Ti7GeO16 in Pc, (100) surface by r2SCAN -> surface formation energy 1.16 J m-2
bixbyite-type praseodymium(III) oxide by HSE06 (remark: 4f levels left out) -> computed minimum direct energy gap 5.09 eV, computed band gap with SOC 5.02 eV; vs expt.: Pr2O3 (P-3m1): band gap 3.9 eV (single crystal, optical absorption edge)